Simulation summary

## In2SeS [R3m], sheet, 1 layer
r2SCAN+rVV10 results
remark: doubtful
ionization energy: 6.6 eV

## BN [#187], sheet, number of layers: 4
PBE0 results
remark: doubtful
ionization energy: 7.0 eV

## BNbO<sub>4</sub> (110) [#141], t<sub>film</sub> = 8.9 Å
PBE results
ionization energy: 7.9 eV

## HfO<sub>2</sub> (100) [#137], t<sub>film</sub> = 5.3 Å
PBE results
ionization energy: 4.5 eV

## wurtzite CdO (10-10) [#186], t<sub>film</sub> = 15.5 Å
PBE results
ionization energy: 5.4 eV

## tungstenite (S<sub>2</sub>W) [#194], sheet, 1L nanosheet
r2SCAN results
ionization energy: 5.9 eV
experimental value: S2W (R3m): ionisation energy = 5.74 eV (film, 1 layer)

## ordered AlP<sub>0.6</sub>As<sub>0.4</sub>, (100) film, around 8 Å thick, {110} surface in the parent cubic setting
PBE results
ionization energy: 5.6 eV

## ordered In<sub>0.8</sub>Ga<sub>0.2</sub>As (100) [#44], t<sub>film</sub> = 4.3 Å
SCAN results
ionization energy: 5.3 eV

## PbSeSnTe (11-20) [#160], t<sub>film</sub> = 8.8 Å
LDA results
ionization energy: 4.8 eV

## delafossite CuInO2 [R-3m], (11-20) surface, 10.1 Å film
LDA results
ionization energy: 5.1 eV

## 1T-S<sub>2</sub>Sn, sheet, number of layers: 2
PBE+D3(BJ) results
ionization energy: 6.7 eV
experimental value: S2Sn (P-3m1): ionisation energy = 6.44 eV (single crystal, 300 K, slight surface contamination, possible band bending, XPS)

## Mg3ZnO4 [P4/mmm], (110) surface, 8.5 Å film
PBEsol results
ionization energy: 4.8 eV

## BiSbTe<sub>3</sub>, sheet
PBEsol results
ionization energy: 5.1 eV

## BaNa<sub>2</sub>S<sub>2</sub> (11-20) [#164], t<sub>film</sub> = 11.4 Å
HSE06@PBE results
ionization energy: 5.1 eV

## cubic BP (110), t<sub>film</sub> = 6.4 Å
PBE results
ionization energy: 5.8 eV

## 2H-Te<sub>2</sub>W, sheet, 1L nanosheet
optB88-vdW results
ionization energy: 4.8 eV

## ordered MgSe<sub>0.75</sub>Te<sub>0.25</sub> (010) [#8], t<sub>film</sub> = 6.5 Å
HSE06+D3(BJ) results
ionization energy: 6.5 eV

## ordered Sn<sub>0.5</sub>Si<sub>0.5</sub>O<sub>2</sub> (100) [#82], t<sub>film</sub> = 8.0 Å
HSE06 results
ionization energy: 9.7 eV

## ordered Ga<sub>0.4</sub>Al<sub>0.6</sub>Sb (11-20) [#8], t<sub>film</sub> = 6.5 Å
r2SCAN results
ionization energy: 5.0 eV

## GaAlAs2 [P3m1], (11-20) surface, 8.0 Å film
PBEsol results
ionization energy: 5.4 eV

## GaPN2O [Cm], (010) surface, 13.2 Å film
PBE0@PBE results
ionization energy: 8.6 eV

## hexagonal perovskite Cl<sub>3</sub>CsMg (11-20), t<sub>film</sub> = 7.4 Å
PBE results
ionization energy: 6.8 eV

## ordered Cd<sub>0.5</sub>Hg<sub>0.5</sub>S<sub>0.5</sub>Se<sub>0.5</sub> (11-20) [#160], t<sub>film</sub> = 4.2 Å
LDA results
ionization energy: 5.7 eV

## 2H-SiC [P63mc], (10-10) surface, 13.3 Å film, hydrogen-capped
PBEsol results
ionization energy: 4.9 eV